First-principles data

bismuth tellurium chloride (BiTeCl) (P6$_3$mc), under uniaxial strain of +1.5% in the [0001] direction | r2SCAN+D3(BJ) (remark: without LO-TO splitting) | top zone-centre optical mode 196 cm-1
Pb2Bi (P63/mmc) | PET-OMAD-S (machine-learned potential) (remark: without LO-TO splitting) | top zone-centre optical mode 77 cm-1
NiSe (P42/mmc), -3% uniaxial strain along [001] | r2SCAN meta-GGA (remark: without LO-TO splitting) | top zone-centre optical mode 315 cm-1
Al2 Ti1 (Fm$\bar{3}$m) | DFT (PBEsol) (remark: without LO-TO splitting) | top zone-centre optical mode 326 cm-1
Se1 Te1 Zn2 (R3m), under uniaxial strain of +2% in the [0001] direction | DFT (PBEsol) (remark: without LO-TO splitting) | top zone-centre optical mode 205 cm-1
ZrTiWN3 (P3m1) | MACE-MPA-0 (machine-learned potential) (remark: without LO-TO splitting) | top zone-centre optical mode 473 cm-1
hexagonal-diamond germanium, +3% strain along the [11$\bar{2}$0] axis, no transverse cell relaxation | Tersoff (force field) (remark: without LO-TO splitting) | top zone-centre optical mode 322 cm-1 [measured: unstrained Ge (4-layer polytype, P63/mmc): highest zone-centre phonon 299 cm⁻¹ (powder, Raman)]
Ge1 Si1 Ti2 (Pmmm) | MACE-MPA-0 (machine-learned potential) (remark: without LO-TO splitting) | top zone-centre optical mode 344 cm-1
VH2 (Fm-3m), on the lattice of TiH2 | DFT-LDA (remark: without LO-TO splitting) | top zone-centre optical mode 1197 cm-1
C2 Ge2 Si3 Sn1 (Cm) | GFN1-xTB (tight binding) (remark: without LO-TO splitting) | top zone-centre optical mode 763 cm-1
Ga2 Se2 Te1 (R3m) | DFT-LDA (remark: without LO-TO splitting) | top zone-centre optical mode 234 cm-1
Al2 Ga1 N1 P2 (P3m1), under an applied pressure of 4.5 GPa | PET-OMAD-S+D3(BJ) (machine-learned potential) (remark: without LO-TO splitting) | top zone-centre optical mode 711 cm-1
B4 Fe3 Ni1 (Imm2) | MACE-MPA-0 (machine-learned potential) (remark: without LO-TO splitting) | top zone-centre optical mode 708 cm-1
Ga1 In1 N2 (P3m1) | GFN1-xTB (tight binding) (remark: without LO-TO splitting) | top zone-centre optical mode 466 cm-1
Bi1 Hf1 Na1 O6 Ti1 (F$\bar{4}$3m) | MACE-MPA-0 (machine-learned potential) (remark: without LO-TO splitting) | top zone-centre optical mode 855 cm-1
TiRuIrAl (P4mm), at 9 GPa | PET-OMat-S+D3(BJ) (machine-learned potential) (remark: without LO-TO splitting) | top zone-centre optical mode 440 cm-1
Ca2 Hg1 O4 Pd1 (P4/mmm) | SevenNet-0 (machine-learned potential) (remark: without LO-TO splitting) | top zone-centre optical mode 778 cm-1
Ge1 Si3 (P$\bar{4}$m2), +3.6% (100) biaxial strain | r2SCAN meta-GGA (remark: without LO-TO splitting) | top zone-centre optical mode 475 cm-1 [measured: Si0.75Ge0.25 (diamond-type random alloy, Fd-3m): highest zone-centre phonon 502 cm⁻¹ (film, 300 K, Raman scattering)]
NiAs-type nickel sulphide, under +3.6% shear between [11$\bar{2}$0] and [1$\bar{1}$00] | DFT (PBE) (remark: without LO-TO splitting) | top zone-centre optical mode 274 cm-1 [measured: unstrained NiS (R3m): highest zone-centre phonon 370 cm⁻¹ (Raman)]
Al8 C5 (R$\bar{3}$m) | SevenNet-l3i5 (machine-learned potential) (remark: without LO-TO splitting) | top zone-centre optical mode 778 cm-1
LaHg2 (P6/mmm) | r2SCAN meta-GGA (remark: without LO-TO splitting) | top zone-centre optical mode 116 cm-1
H6 Sr2 Zn1 (I4/mmm) | PET-MAD-S 1.6 (machine-learned potential) (remark: without LO-TO splitting) | top zone-centre optical mode 1432 cm-1
fluorite zirconium(IV) oxide, under an applied pressure of 8 GPa | rigid-ion Morse (force field) (remark: without LO-TO splitting) | top zone-centre optical mode 742 cm-1 [measured: ZrO2 (monoclinic, P21/c) at ambient pressure: highest zone-centre phonon 753 cm⁻¹ (powder, Raman spectroscopy)]
platinum(IV) selenide (PtSe$_2$), sheet | MS2 (remark: without LO-TO splitting) | top zone-centre optical mode 237 cm-1
AlB2-type niobium diboride, under uniaxial strain of +1% in the [0001] direction | DFT (PBEsol) (remark: without LO-TO splitting) | top zone-centre optical mode 822 cm-1
In2GaSb3 (Imm2) | DFT-LDA (remark: without LO-TO splitting) | top zone-centre optical mode 211 cm-1
Mo1 Se1 Te1 (P$\bar{6}$m2) | rVV10 (remark: without LO-TO splitting) | top zone-centre optical mode 316 cm-1
BaFCl (P4/nmm) | CHGNet 0.3.0 (machine-learned potential) (remark: without LO-TO splitting) | top zone-centre optical mode 249 cm-1
trigonal tellurium | SevenNet-l3i5+D3(BJ) (machine-learned potential) (remark: without LO-TO splitting) | top zone-centre optical mode 104 cm-1 [measured: highest zone-centre phonon 141.2 cm⁻¹ (powder, Raman)]
diarsenic triselenide (As$_2$Se$_3$), sheet, uniaxial strain of +0.8% parallel to the shortest primitive vector | DFT (PBEsol) (remark: without LO-TO splitting) | top zone-centre optical mode 289 cm-1
W2 Zr1 (Fd$\bar{3}$m), -3.6% (001) biaxial strain | MACE-MPA-0 (machine-learned potential) (remark: without LO-TO splitting) | top zone-centre optical mode 211 cm-1
SiGe (P63/mmc) | Tersoff (force field) (remark: without LO-TO splitting) | top zone-centre optical mode 502 cm-1 [measured: Si0.5Ge0.5 (diamond-type random alloy, Fd-3m): highest zone-centre phonon 490 cm⁻¹ (film, 300 K, Raman scattering)]